Calculated properties

Compound  Symmetry  System  expt.  Functional  Remark  Bulk modulus [GPa]
Nb5Al2C3  R-3m  -  -  PET-OMAD-S (machine-learned potential)  -  172
FeCoNi₂  Pmm2  -  -  PET-OMat-S (machine-learned potential)  -  170
Au  Fm-3m  -  bulk modulus = 180 GPa (fcc)  WC  -  175
LuTaO₄  I4₁/amd  -  -  DFT (PBEsol)  -  150
CsGeI3  Pm-3m  on the lattice of CsSnI3  -  PET-OMAD-S (machine-learned potential)  -  9
Hg₃S₂Te  P3m1  -  -  PET-OMat-S (machine-learned potential)  -  41
Pt₂Ni₂GeSi₃  P4mm  -  -  PET-OMat-S (machine-learned potential)  -  154
alpha-Ge  -  -  bulk modulus = 75 GPa (diamond, single crystal, adiabatic)  rSCAN  -  72
Ca₂TiRuO₆  P4/mmm  -  -  MACE-MPA-0 (machine-learned potential)  -  176
zinc-blende CdSe  -  -  CdSe (P63mc): bulk modulus = 53.2 GPa (ultrasonics)  DFT-LDA  -  58
KMgAs  P4/nmm  -  -  PET-OMat-S (machine-learned potential)  -  26
BSb  P6₃mc  -  -  DFT (PBE)  -  99
Hf₅CN₄  R3̄m  -  -  PET-MAD-S 1.6 (machine-learned potential)  -  224
HfWCN  P4/mmm  -  -  PET-MAD-S 1.6 (machine-learned potential)  -  268
K₂WAgCl₆  Fm3̄m  -  -  PET-MAD-S 1.6 (machine-learned potential)  -  32
Zn₂CdHgTe₄  Cm  -  -  PET-OMat-S (machine-learned potential)  -  38
FePd  R-3m  -  -  MACE-MPA-0 (machine-learned potential)  -  164
BaPbZr₂O₆  Fm3̄m  -  -  MACE-MPA-0+D3(BJ) (machine-learned potential)  -  163
InAl₂P₃  P3m1  -  -  DFT (PBEsol)  -  79
cubic HgTe  F4̄3m  -  bulk modulus = 43 GPa (zincblende)  revPBE+D3(BJ)  -  41
MgCdZnO₃  P2₁  -  -  DFT (PBEsol)  doubtful: it relaxed to a cell whose proportions differ from the given one's by over 8%  117
chalcopyrite CuGaS₂  -  -  bulk modulus = 97 GPa  DFT (PBEsol)  -  89
SnSi₅  P2/m  -  -  GFN1-xTB (tight binding)  -  79
RhAuCu₂Zn₄  Pmmm  -  -  SevenNet-l3i5 (machine-learned potential)  -  130
B₅P₃N₂  R3m  -  -  GFN1-xTB (tight binding)  -  225
Mn7FeNi8  Fmmm  -  -  DFT (PBE)  -  151
MgHg₂O₃  Cmc2₁  -  -  MACE-MPA-0 (machine-learned potential)  -  91
face-centered cubic Pd  -  -  bulk modulus = 180.8 GPa (298 K, isothermal)  r2SCAN meta-GGA  -  186
SnGeSb₄Se₈  P1  -  -  SevenNet-l3i5+D3(BJ) (machine-learned potential)  -  31
NiCuIn  P3m1  -  -  SevenNet-0 (machine-learned potential)  -  122
YGaN2  P-4m2  -  -  PET-MAD-S 1.6 (machine-learned potential)  -  140
Li3Zn  Fm-3m  -  -  PW91  -  24